First-principles data

Crystal	Space group	Case	lab value	Functional	Remark	Result
tetragonal CaMoO4 (calcium molybdate)	P4/nbm	-	CaMoO4 (I41/a): formation enthalpy -1541.4 kJ/mol (single crystal, 298 K)	DFT (r2SCAN)	-	formation energy -2.71 eV/atom
Mg3BN3	P63/mmc	+1.6% biaxial strain in the (10-10) plane	-	DFT (PBEsol)	-	lowest optical phonon at the zone centre (negative if imaginary) 53.15 cm⁻¹
tetragonal LiZn2GaS4	I-42m	-	-	r²SCAN0	-	volume 19.6 Å³/atom
tetragonal Hg3SnSeTe3	P4/mmm	-	-	DFT-LDA	without LO-TO splitting	highest zone-center phonon 146 cm-1
CsClF2	C2/m	-	-	DFT (PBEsol)	doubtful	hole mass (harmonic mean over directions) 5.421 m_e
Mg3ZnO4	Cmmm	-	-	HSE06+BSE	-	refractive index at 589 nm with excitons 1.896
black P	Cmce	+1.5% shear strain between [100] and [001]	unstrained P (black phosphorus, Cmce): band gap 0.3 eV (direct)	LDA (VWN)	-	calculated band gap 0.00 eV
HfPtNi2	P4/mmm	-	-	hybrid DFT (HSE06)	-	volume 13.8 Å³/atom
rhombohedral MgIn2SiO6	R-3	-	-	hybrid DFT (HSE06)	-	density 6.158 g/cm³; mean distance to the nearest neighbour 1.882 Å; lattice constant a 5.223 Å; lattice constant c 12.95 Å; mean distance from In to its 3 nearest neighbours 2.075 Å
Al2SnSe	I-42d	-	-	PET-MAD-S 1.6 (machine-learned potential)	-	bulk modulus 51 GPa
orthorhombic BeCdSeTe	Pmm2	under biaxial strain of +1% in the (100) plane	-	HISS	-	calculated smallest direct gap 2.043 eV; energy relative to the unstrained cell 1.875 meV/atom; mean in-plane stress, positive in tension 1.179 GPa
monoclinic ScAlN2	P2/m	-	-	DFT (PBEsol)	-	bulk modulus 227 GPa
rhombohedral LiZnN (lithium zinc nitride)	R3m	-	LiZnN (F-43m): volume 9.67 Å³/atom (diffraction)	DFT-LDA	-	volume 10.7 Å³/atom
CsRbHCl	R3m	+1.6% biaxial strain in the (0001) plane, other dimensions held	-	evGW0@r²SCAN	-	calculated band gap 6.11 eV
rhombohedral CdSiF6	R-3	-	-	GW (G₀W₀@r²SCAN)	-	calculated band gap 9.40 eV
trigonal Ba3Mg2Cu2As4	P-3m1	-	-	HISS	-	calculated smallest direct gap 1.523 eV; hole mass (harmonic mean over directions) 0.204 m_e
hexagonal FeAl2Si	P63/mmc	-	-	hybrid DFT (HSE06)	-	bulk modulus 168 GPa
tetragonal Ta3Au2	I4/mmm	-	-	DFT (PBEsol)	without LO-TO splitting	highest zone-center phonon 183 cm-1
monoclinic BaCO3	P21/m	-	BaCO3 (Pnma): volume 15.19 Å³/atom (diffraction)	DFT (PBEsol)	-	volume 15.3 Å³/atom
cubic ScZnIn	F-43m	-	-	DFT (PBEsol)	-	elastic constant C44 46.97 GPa; Drude plasma energy (mean over directions) 2.083 eV; resistivity times mean free path, ρλ (mean over directions) 45.21 10⁻¹⁶ Ω m²; Poisson's ratio (Hill average) 0.248; longitudinal speed of sound in a polycrystal 4.749 km/s; transverse speed of sound in a polycrystal 2.750 km/s
cubic Mg2Sc6N	Fm-3m	-	-	DFT (r2SCAN)	-	volume 21.2 Å³/atom
Heusler TiFe2Sn	Fm-3m	-	volume 13.96 Å³/atom (diffraction)	hybrid DFT (HSE06)	-	volume 13.3 Å³/atom
AuIn2	Fm-3m	-	-	hybrid DFT (HSE06)	without LO-TO splitting	highest zone-center phonon 117 cm-1
Be2SiCN4	I212121	-	-	PET-MAD-S 1.6 (machine-learned potential)	-	bulk modulus 258 GPa